Calculated properties

At the PET-OMat-S (machine-learned potential) level, a neutral Ag-on-Ni antisite defect (site 1 of 3) in AgLa₂Ni₄P₃ [P4̄m2] (30-atom cell, μ_i = μ_i(pure element)) shows a formation enthalpy of 1.17 eV.

According to PET-OMat-S (machine-learned potential), SSe₃V₄ [Pm] has an enthalpy of formation of -0.62 eV per atom.

At the MS-B86bl level, CuFePd₃ [Cmcm] shows a magnetization M of 0.83 Bohr magnetons per atom.

At the DFT (r2SCAN) level, an As-for-Al substitution (13-fold site) in Al₁₆Ir₇Ti₆ [Fm3̄m] (substituted fraction x = 1/16) shows a unit-cell parameter a of 12.09 angstrom, an average bond length at the dopant site (13 nearest neighbors) of 2.874 angstrom and a relative change in volume per atom of 0.350 %.

According to PBEsol+DMFT, a Ga-for-Pt substitution in L12 MnPt₃ [Pm3̄m] (substituted fraction x = 1/24) has a largest screened d-shell local moment in the paramagnetic phase of 3.953 μ_B and a largest instantaneous d-shell magnetic moment of 4.061 μ_B.

At the r2SCAN+SOC level, a neutral P-site vacancy (next to 1 Nb and 5 Ta) in NbP₂Ta [Pc] (32-atom cell, μ_i = μ_i(pure element)) (remark: doubtful: it includes the strain energy of another functional's geometry) shows a formation enthalpy of 4.54 eV.

At the DFT (r2SCAN) level, FeMn₂Ni₄Pt₄ [Immm] shows an atomic volume of 13.2 Å3/atom.

According to DFT (r2SCAN), Ag substituting for Pd in LaRhPdGa2 [I-4m2] (1 in 5) has a unit-cell parameter a of 4.247 angstrom, a lattice parameter c of 10.67 angstrom, an average bond length at the dopant site (4 nearest neighbors) of 2.559 angstrom and a relative change in volume per atom of 0.625 %.

At the DFT-PBEsol level, C49 titanium disilicide shows an enthalpy of formation of -0.67 eV per atom. In the lab, TiSi2 (Fddd) shows a formation enthalpy of -170.9 kJ/mol, or -0.5904 eV/atom (powder, high-temperature calorimetry).

At the hybrid DFT (HSE06) level, Sc substituting for Zn (site 2 of 2) in Zn3Ta2O8 [C2/c] (1 in 6) shows a calculated max. energy gap near E_F of 3.958 eV, a calculated highest occupied to lowest unoccupied eigenvalue gap of 1.151 eV and a net spin magnetization integrated over the cell of 1 μ_B. In the lab, undoped Zn3Ta2O8 (C2/c) shows a band gap of 4.5 eV (powder, UV-Vis diffuse reflectance).

According to optB86b-vdW, a slab model of the (110) surface of BeSb₂Sn (approximately 11 Å thick, indexed in the ordered unit cell, with As on the outermost Sb sites) (remark: doubtful: the gap is so narrow that the bands may be crossed or inverted) has a calculated energy gap of 0.03 eV.

At the PET-OMat-S (machine-learned potential) level, Bi₂Ca₆Pd [P6̄2m] shows a wavenumber of the lowest-lying optical phonon at the Brillouin zone centre (negative if imaginary) of 50.54 cm^-1.

At the DFT (r2SCAN) level, a neutral Nb-on-Fe antisite defect in FeLiNbSn [F4̄3m] (32 atoms per supercell) (remark: doubtful: the moment doesn't fit the electron count, so bands are partly filled on this k-mesh) shows a net spin magnetization integrated over the cell of 2.407 μ_B and a largest single-site spin moment (m_max) of 1.418 μ_B.

At the DFT-PBEsol level, a neutral Sn-site vacancy in BiInSn [P3m1] (27-atom cell, μ_i = μ_i(pure element)) shows a formation enthalpy of 0.38 eV.

According to optB88-vdW, a Pb-for-Sn substitution (next to 6 S) in NbS₃SeSn [P3m1] (substituted fraction x = 1/6) has an electronic density of states near the Fermi level (within about 0.4 eV) of 0.381 states/eV per atom.

At the hybrid DFT (HSE06) level, a slab model of the (100) surface of N₅Zr₄ (thickness ≈ 11 Å, C substituted for the outermost N) shows a calculated energy gap of 0.00 eV.

At the hybrid DFT (HSE06) level, a La-for-Mo substitution in hexagonal molybdenum(IV) telluride (substituted fraction x = 1/8) (remark: doubtful: a hybrid seldom loses a moment, so this one has probably kept a false state from its start) shows a calculated max. energy gap near E_F of 0.415 eV, a calculated highest occupied to lowest unoccupied eigenvalue gap of 0.000 eV, a net spin magnetization integrated over the cell of 0.000 μ_B and a largest single-site spin moment (m_max) of 0.000 μ_B. As measured, undoped MoTe2 (2H, P63/mmc) has a band gap of 1.0 eV.

According to PET-MAD-S 1.6 (machine-learned potential), Nb9Te4Se2 [C2/m] (remark: doubtful: it includes the strain energy of another functional's geometry) has a mixing enthalpy with respect to I4/mmm Nb₃Te₂ and I4/mmm Nb₃Se₂ of -1.317 meV per atom.

At the DFT-PBEsol level, a (100)-oriented surface of Ge₄SiSn [I4̄m2] (H-passivated thin film, t = 8.2 Å) shows an ionization potential (IP) of 4.36 eV.

According to hybrid DFT (HSE06), a (112̄0)-oriented surface of GeIKO₆ [P312] (film 10.1 angstroms in thickness) has a mean nearest-neighbour distance of 1.913 angstrom, a vertical distance between the film's topmost and bottommost nuclei of 10.09 angstrom and a min. internuclear distance of 1.650 angstrom.

According to DFT-PBEsol, HfO₄W [I4₁md] has a B_0 of 254 GPa.

According to DFT (r2SCAN), Al₂InPd₈ [P1̄] has an electronic density of states near the Fermi level (within about 0.4 eV) of 0.371 states/eV per atom.

According to DFT (r2SCAN), GaNi₃Zn₃ [R3̄m] has an enthalpy of formation of -0.25 eV per atom.

At the hybrid DFT (HSE06) level, Cu4AlGa2BS8 [C2] shows a mixing enthalpy with respect to I4̄ Cu₂AlGaS₄ and I4̄ Cu₂GaBS₄ of 17.34 meV per atom.